DFT results

Task: estimate the PBE result for SrBr2 (strontium bromide) [#136] (on the lattice of CaBr2).
Answer: computed smallest direct gap 4.838 eV

Q: What does SevenNet-l3i5 (machine-learned potential) give for KCu3O2 [R-3m]?
A: The mean atomic volume is 17.4 Å^3/atom.

Task: estimate the PET-OMat-S (machine-learned potential) result for HfVO4 [P21] (+1% biaxial strain in the (010) plane).
Answer: mean atomic volume 11.6 Å^3/atom

Q: What does HSE06@PBE give for 4H-gallium(II) selenide (+2.4% biaxial strain in the (0001) plane, other dimensions held)?
A: The computed band-gap energy is 1.05 eV.
In the lab, GaSe (P63mc) shows a band gap of 3.0 eV (film, 2 layers, 77 K, scanning tunnelling spectroscopy).

Task: estimate the LDA result for PbGe7 [#25].
Answer: mean atomic volume 23.6 Å^3/atom

Q: What does PBEsol give for ZrGe3O8 [#21]?
A: The mass per unit volume is 5.281 g/cc, the average nearest-neighbor distance ⟨d_NN⟩ is 1.911 Å, the length of lattice vector a is 5.345 Å, the unit-cell edge length b is 9.593 Å, the cell length c is 5.361 Å and the average nearest-neighbor distance at the 6-coordinate Ge site is 1.917 Å.

Q: What does PBEsol give for ordered Ge0.5Si0.5O2 [#82] (-1% biaxial strain in the (001) plane)?
A: The length of lattice vector a is 4.924 Å, the cell length c is 7.509 Å, the mass per unit volume is 3.005 g/cc, the distance from silicon to the closest atom in its first coordination shell is 1.641 Å, the longest Si–neighbour distance in the first coordination sphere is 1.641 Å and the out-of-plane strain normal to (001) is 0.700 %.

Task: estimate the PBE result for AlInPSb [#160] (on the lattice of InGaPSb).
Answer: modulus of rigidity (Hill average) 29.25 GPa, Hill-averaged Young's modulus 74.19 GPa, C11 98.30 GPa, C12 33.75 GPa, C13 27.36 GPa and C33 106.4 GPa

Q: What does HSE06 give for SnSi2GeO8 [#5] (+1.2% uniaxial strain along [010])?
A: The computed smallest direct gap is 5.304 eV.

Q: What does PBEsol give for Sb2WO6 [#41] (+1% biaxial strain in the (010) plane)?
A: The mean atomic volume is 13.6 Å^3/atom.
Experiment gives unstrained Sb2WO6 (P-1) a volume of 14.04 Å³/atom (295 K, diffraction).

Task: estimate the PET-OMat-S (machine-learned potential) result for Ga2PSb [R-3m].
Answer: mean atomic volume 20.7 Å^3/atom

Task: estimate the PBEsol result for ZrSiCSn [Pmm2].
Answer: computed band-gap energy 0.00 eV

Q: What does PBE0@PBE give for Ga2Al5As7 [C2]?
A: The computed smallest direct gap is 2.910 eV.

Task: estimate the LDA+U result for MgCoO2 [Pmc21] (-2.25% biaxial strain in the (001) plane).
Answer: maximum site-projected spin moment 2.478 Bohr magnetons

Task: estimate the rev-vdW-DF2 result for Hf [Fm-3m].
Answer: electronic density of states near the Fermi level (within about 0.2 eV) 1.445 states/eV per atom, mean carrier speed at the Fermi energy 4.738 10⁵ m/s, Drude plasma energy ħω_p averaged over directions 6.540 eV and orientation-averaged ρλ product 5.948 10⁻¹⁶ Ω m²

Task: estimate the PBEsol result for Bi2Ba4PN [#38].
Answer: computed band-gap energy 0.00 eV

Task: estimate the LDA result for Sn4AsF4Cl [#8].
Answer: electron band mass 0.61 mₑ

Task: estimate the PBE result for C15 Al2Sc (at 9 GPa).
Answer: electronic density of states near the Fermi level (within about 0.2 eV) 0.585 states/eV per atom

Q: What does PBEsol+D3(BJ) give for a sheet of InGaSSe?
A: The electron band mass is 0.20 mₑ.

Task: estimate the GFN1-xTB (tight binding) result for ordered W0.5Mo0.5S2 [#160] (remark: doubtful: it relaxed to a cell whose proportions differ from the given one's by over 8%).
Answer: mean atomic volume 17.2 Å^3/atom

Q: What does PET-OMat-S (machine-learned potential) give for Zn2AuCuGe2 [#160] (remark: without LO-TO splitting)?
A: The maximum zone-center phonon frequency (no LO-TO splitting) is 211 cm⁻¹.

Q: What does HSE06@PBE give for Mg3ZnO4 [Pm-3m] (-0.8% biaxial strain in the (001) plane)?
A: The computed smallest direct gap is 4.930 eV.

Q: What does rVV10 give for SnPb4Se4Te [#160] (-2.25% biaxial strain in the (0001) plane)?
A: The computed band-gap energy is 0.00 eV.
Measurements on unstrained SnPb4Se4Te (alloy, Fm-3m) find a band gap of 0.14 eV (300 K, handbook value).

Q: What does r²SCAN give for A15 triniobium aluminide [#223] (+1% biaxial strain in the (110) plane, other dimensions held)?
A: The average nearest-neighbor distance ⟨d_NN⟩ is 2.670 Å, the distance from niobium to the closest atom in its first coordination shell is 2.592 Å and the longest Nb–neighbour distance in the first coordination sphere is 3.240 Å.